First-principles data

HSE06 gives Zr₅Sn₃ (space group P6₃/mcm) a formation energy of -0.7 eV per atom. When it is measured, the formation enthalpy is -569.6 kJ/mol (direct synthesis calorimetry).